Computed values

Crystal & Symmetry & System & experiment & Theory & Remark & Result \\
\hline
AgPt6Sc & P4/mmm & - & - & r2SCAN meta-GGA & - & second-order elastic constant C33 301.2 GPa; second-order elastic constant C44 93.65 GPa; Poisson's ratio (Voigt–Reuss–Hill average) 0.338; longitudinal sound speed in the polycrystalline material 4.299 km/s; isotropic aggregate VS 2.127 km/s; Debye temperature ΘD from the average sound velocity 283.8 K \\
NiAu2Cr & I-4m2 & - & - & DFT-LDA & doubtful: it includes the strain energy of another functional's geometry & formation energy per atom 0.20 eV per atom \\
NiV & P4/nmm & - & - & AM05 & doubtful: it includes the strain energy of another functional's geometry & formation energy per atom -0.18 eV per atom \\
ordered RuSi0.75Ge0.25 & R3 & -1.2% uniaxial strain along [1-100] & - & DFT (PBEsol) & - & volume 13.1 Å³/atom \\
BaPtP6 & C2/m & - & - & MS2 & - & computed Eg (direct) 1.065 eV \\
Y2Au5P2 & P4/mmm & - & - & DFT (PBEsol) & without LO-TO splitting & highest phonon wavenumber at q = 0 (without LO–TO splitting) 389 cm-1 \\
NiPS3 & C2/m & +3% uniaxial strain along [100], other dimensions held & unstrained NiPS3 (monoclinic layered honeycomb, C2/m): ordered moment = 1.05 μB (for Ni, quoted from earlier experiment) & rev-vdW-DF2 & - & harmonic mean of the directional hole effective masses 0.780 m_0; largest single-site spin moment (m_max) 1.057 μ_B; strain energy Es 6.681 meV atom⁻¹; applied uniaxial stress (σ > 0 for tension) 3.998 GPa \\
Zn17La2 & R-3m & - & - & HSE06 hybrid DFT & - & computed E_gap 0.00 eV \\
Ni2LaS4 & I41/a & spins alternating (110) planes & - & r2SCAN meta-GGA & - & net spin moment 0.14 μB per atom \\
ZnBaNaSb & F-43m & on the lattice of NaBaHgSb & - & HSE06 hybrid DFT & - & K0 22 GPa \\
Ba2PdS & Imma & - & - & r2SCAN meta-GGA & - & electron effective mass m* 0.34 m_0 \\
ordered GaSe0.5S0.5 & P2/m & - & - & DFT (PBEsol) & - & K0 32 GPa \\
MnB2 & P6/mmm & - & ordered moment = 2.6 μB (for Mn, 77 K) & r2SCAN meta-GGA & not the ground state & electronic density of states near the Fermi level (within about 0.2 eV) 0.400 states/eV per atom; mean Fermi velocity ⟨vF⟩ 3.466 10⁵ m/s; spin polarization near EF 51.26 %; largest single-site spin moment (m_max) 2.973 μ_B \\
Bi4Mn4CaBa & Pm & - & - & HSE06 hybrid DFT & not the ground state & electronic density of states near the Fermi level (within about 0.2 eV) 0.275 states/eV per atom; spin polarization near EF 44.48 %; largest single-site spin moment (m_max) 4.281 μ_B \\
Ni6SiGe & P4/mmm & +2% uniaxial strain along [100] & - & HSE06 hybrid DFT & - & computed E_gap 0.00 eV \\
Sr2GaP2O8F2 & P21/c & -0.75% biaxial strain in the (001) plane & - & r2SCAN meta-GGA & - & computed E_gap 0.00 eV \\
FeLu2O4 & I4/mmm & on the lattice of La2FeO4 & - & DFT (PBEsol) & - & electronic density of states near the Fermi level (within about 0.2 eV) 0.314 states/eV per atom; spin polarization near EF -43.98 %; largest single-site spin moment (m_max) 2.764 μ_B \\
Pd6MnHf & P4/mmm & - & - & DFT (PBEsol) & - & Voigt–Reuss–Hill shear modulus 77.50 GPa; VRH Young's modulus 204.6 GPa; second-order elastic constant C11 250.7 GPa; second-order elastic constant C12 156.6 GPa; second-order elastic constant C13 160.9 GPa; second-order elastic constant C33 248.7 GPa \\
Pb2InAl2PtSr3 & Amm2 & - & - & r2SCAN meta-GGA & - & formation energy per atom -0.62 eV per atom \\
Pb2Al2KCs & P4mm & - & - & r2SCAN meta-GGA & - & volume 34.9 Å³/atom \\
WNbSe2Te2 & P3m1 & +1% biaxial strain in the (0001) plane & - & rev-vdW-DF2 & doubtful: the average over energy may be far from the value at the Fermi level itself, and can even change the other way & electronic density of states near the Fermi level (within about 0.4 eV) 0.478 states/eV per atom \\
AgCS3 & R-3c & - & - & v2-sregTM & - & computed E_gap 0.00 eV \\
oxammite (C2H10N2O5) & - & - & - & HSE06+BSE & - & binding energy of the lowest Q = 0 exciton 2.984 eV \\
Cu6Si2O7 & C2/m & - & - & HSE06 hybrid DFT & - & electron effective mass m* 0.81 m_0 \\
VTiS2Se2 & P-3m1 & on the lattice of HfVS2Se2 & - & rVV10 & - & average nearest-neighbor distance 2.521 Å; average Ti-site bond length (6 nearest neighbors) 2.482 Å \\
Zn2Sn4S3Se3 & C2/m & at 6 GPa & - & LAK & - & computed E_gap 0.00 eV \\
InAuNi2 & P4/mmm & +1.5% biaxial strain in the (100) plane & - & DFT (PBEsol) & - & volume 14.3 Å³/atom \\
In5RhSc & P4/mmm & +0.5% uniaxial strain along [100] & - & v2-sregTM & - & electronic density of states near the Fermi level (within about 0.2 eV) 0.326 states/eV per atom \\
RuMnNb4 & Pmma & - & - & r2SCAN meta-GGA & - & D_calc 9.129 g cm⁻³; average nearest-neighbor distance 2.687 Å; lattice constant a 4.506 Å; b-axis lattice constant 3.150 Å; lattice constant c 13.52 Å \\
Y2Ti6N & P-3m1 & at 3 GPa & - & mTASK & - & electronic density of states near the Fermi level (within about 0.2 eV) 0.793 states/eV per atom \\
Ti2TaSe6 & C2/m & - & - & HSE06+D3(BJ) & - & electronic density of states near the Fermi level (within about 0.2 eV) 0.286 states/eV per atom \\
Mg2BaSi2O7 & C2/c & -2% uniaxial strain along [100] & unstrained Mg2BaSi2O7 (C2/c): volume = 13.19 Å³/atom (diffraction) & rigid-ion Morse (force field) & - & volume 13.2 Å³/atom \\